## ordered In0.4Ga0.6N in I-4m2
PET-MAD-S 1.6+D3(BJ) (machine-learned potential) results
bulk modulus: 170 GPa

## PdSrSb in P-6m2
DFT-LDA results
bulk modulus: 62 GPa

## Cd3BeSeTe3 in Cm
GGA-PBEsol results
bulk modulus: 46 GPa

## fluorite-type CuAl2
r²SCAN results
bulk modulus: 106 GPa
experimental value: CuAl2 (I4/mcm): bulk modulus 117 GPa (powder, equation of state fit)

## Ti4CN3 in Pmmm
GGA-PBEsol results
bulk modulus: 292 GPa

## MgAs2O6 in C2/m
HSE results
bulk modulus: 53 GPa

## Cd4SSe2Te in P-4m2
GGA-PBEsol results
bulk modulus: 51 GPa

## PbCaNa2Br6 in R3
GGA-PBEsol results
bulk modulus: 21 GPa

## Ga3InAs3N in Pm
PET-OMAD-S (machine-learned potential) results
bulk modulus: 75 GPa

## InB4As5 in Imm2
PET-MAD-S 1.6 (machine-learned potential) results
bulk modulus: 110 GPa

## ordered Ge0.25Si0.75O2 in Pmmm
r²SCAN results
bulk modulus: 297 GPa

## CdHg4Se2STe2 in Cm
Stillinger-Weber (force field) results
bulk modulus: 50 GPa

## TaHfWMo in F-43m
GGA-PBEsol results
bulk modulus: 215 GPa

## BaMgRh2N2 in P4/mmm
GGA-PBEsol results
bulk modulus: 100 GPa

## Mg4La2AlInO2 in I4/mmm
HSE results
bulk modulus: 69 GPa

## GaAg8 in I4/mmm
GGA-PBEsol results
bulk modulus: 117 GPa

## ordered In0.25Ga0.75Sb0.25As0.75 in Pm
SevenNet-0 (machine-learned potential) results
bulk modulus: 48 GPa

## BiLu2PO6 in R3m
GGA-PBEsol results
bulk modulus: 78 GPa

## AlGaYLa in F-43m
HSE results
bulk modulus: 60 GPa

## IrZrSb in F-43m
r²SCAN results
bulk modulus: 163 GPa

## TiZr2Y3N6 in C2/m
PET-OMAD-S (machine-learned potential) results
bulk modulus: 202 GPa

## TiHf2N in P6_3/mmc
SevenNet-0 (machine-learned potential) results
bulk modulus: 137 GPa

## Os2YGeAs in I4mm
MACE-MPA-0 (machine-learned potential) results
bulk modulus: 143 GPa

## ordered Ba0.5Sr0.5Cl2 in R-3m
rev-vdW-DF2 results
bulk modulus: 34 GPa